| Crystal | Symmetry | Case | Theory | Calculated E_gap [eV] | measured |
|---|---|---|---|---|---|
| TaTi3Si4 | Pmmm, #47 | lattice fixed to that of ZrTi3Si4 | PBE | 0.00 | - |
| Ba2ZrTiO6 | P4/mmm, #123 | under biaxial strain of +1.5% in the (001) plane | GLLB-SC | 4.31 | unstrained Ba2ZrTiO6 (alloy, Pm-3m): band gap = 3.3 eV (diffuse reflectance) |
| Ag2CdSn | P3m1, #156 | under biaxial strain of +3% in the (10-10) plane | PBEsol | 0.00 | - |
| CrTaSe4 | Cmmm, #65 | - | r²SCAN+rVV10 | 0.00 | - |